Q: What does GGA-PBEsol give for LuInW2O8 (lutetium indium tungsten oxide) in P-3m1 (remark: without LO-TO splitting)?
A: The top zone-centre optical mode is 984 cm^-1.

Q: What does r2SCAN meta-GGA give for SrYAl2Ga2 intermetallic in Imm2?
A: The avg. distance from Ga to its 6 NNs is 2.833 Å.

Task: estimate the rSCAN result for IrPdCuGa intermetallic in F-43m (-1% (001) biaxial strain).
Answer: volume per atom 13.4 Å3/atom

Task: estimate the GGA-PBEsol result for NiSbO2 in C222_1 (under uniaxial strain of +3% in the [100] direction) (remark: without LO-TO splitting).
Answer: top zone-centre optical mode 524 cm^-1

Task: estimate the r2SCAN meta-GGA result for Sr2PbO4 in Pbam.
Answer: formation energy -2.28 eV/atom
As measured, it has a formation enthalpy of -1565 kJ/mol (powder, 298.15 K, isoperibol solution calorimetry in 6M HCl).

Q: What does WC give for Cu2SnSb (copper tin antimonide) in R-3m (remark: doubtful: it includes the strain energy of another functional's geometry)?
A: The formation energy is 0.14 eV/atom.

Task: estimate the PET-MAD-S 1.6 (machine-learned potential) result for Ti3NbMoAl intermetallic in I4/mmm (remark: without LO-TO splitting).
Answer: top zone-centre optical mode 312 cm^-1

Task: estimate the DFT-LDA result for Cd2OTe in I-42d.
Answer: electronic density of states near the Fermi level (within about 0.2 eV) 0.138 states/eV per atom